DFT results

Formula, Symmetry, System, measured, Theory, Result
Sr₄GeTe₂, #9, -, -, r²SCAN+rVV10, G-modulus 22 GPa; modulus of elasticity in tension 53 GPa
LaAl₄, #74, -, "LaAl4 (tetragonal, I4/mmm): density 4.08 g/cm³ (X-ray density)", DFT (r2SCAN), crystal density 3.93 g/cm³; formation energy with respect to competing phases 43 meV per atom; crystal binding energy relative to isolated atoms 4.00 eV per atom; total DOS at the Fermi energy 0.30 per eV per atom
monoclinic La₂Ti₂O₇, -, -, volume 12.65 Å³/atom (diffraction), DFT (r2SCAN), cell volume per atom 13 Å3/atom
Pr₃Sm₂Ge₃, #108, -, -, DFT (r2SCAN), formation energy from the elements -0.8 eV per atom
TiTa4Re4Os, R-3m, (11-23) surface, -, DFT (r2SCAN), work function 4.3 eV
Y7Pd2Au, Cmc21, -, -, BEEF-vdW, cell volume per atom 28 Å3/atom
monoclinic CeNbO₄, -, -, -, DFT (r2SCAN), G-modulus 47 GPa; modulus of elasticity in tension 125 GPa
Li₃Nb₄O₈, #164, -, -, DFT (r2SCAN), bulk modulus K 110 GPa
CsBaSb, #62, -, -, r²SCAN+rVV10, magnetic moment per atom 0.0 μB/atom
eta2-CuAl, -, (401̄) surface plane, -, DFT (r2SCAN), work function 4.4 eV
Ho₂ScHfB₈, #191, -, -, DFT (PBEsol), formation energy from the elements -0.8 eV per atom
cristobalite-type BAsO₄, -, -, -, r²SCAN+rVV10, "DOS effective mass of electrons mde 0.63 m₀; m*_DOS,h 8.68 m₀; smallest vertical gap to the next band up among states near the conduction band edge 2.93 eV; m*e along the lightest axis 0.60 m₀; m*e along the heaviest axis 0.68 m₀; magnitude of the exchange splitting of the conduction band edge 0.00 eV"
PtP₂, #58, -, -, DFT (r2SCAN), formation energy from the elements -0.8 eV per atom
YHf2Ir2, I4/mmm, (101) surface, -, DFT (r2SCAN), surface formation energy 1.7 J/m^2
zinc-blende BeS, F-43m, -, band gap 5.5 eV, DFT (r2SCAN), theoretical band-gap energy 3.6 eV
Gd₃Bi₂O₈, #8, -, -, DFT (r2SCAN), elongation of the Wulff polyhedron 1.06; flatness of the equilibrium crystal shape 1.18; weighted surface energy of the Wulff shape 0.60 J/m^2; 5 nm particle formation energy -2.520 eV per atom; sphericity of the equilibrium crystal shape 0.91
Cd₂BeTe₃, #9, -, -, hybrid DFT (HSE06), theoretical minimum vertical gap between the valence and conduction bands 2.26 eV
Rb4Ir4Pt4Ge3SiAs4, P4mm, -, -, DFT (r2SCAN), formation energy from the elements -0.5 eV per atom
MnNi₂, #71, (103) surface plane, -, DFT (r2SCAN), work function 4.4 eV
CaSmHf₈C₃N₇, #10, -, -, DFT (r2SCAN), crystal density 11.66 g/cm³; formation energy with respect to competing phases 10 meV per atom; total DOS at the Fermi energy 0.18 per eV per atom
Ba2AgP, R-3m, (10-14) surface, -, DFT (r2SCAN), ionization potential (IP) 3.5 eV
TeO₂, #88, -, TeO2 (P41212): formation enthalpy -321 kJ/mol (298 K), r²SCAN+rVV10, formation energy from the elements -1.0 eV per atom
TiO2, P21/c, -, TiO2 (phase not stated): formation enthalpy -944 kJ/mol (298 K), DFT (r2SCAN), formation energy from the elements -3.3 eV per atom
Na₃Pr₂YO₆, #15, -, -, r²SCAN+rVV10, crystal density 5.00 g/cm³; formation energy with respect to competing phases 22 meV per atom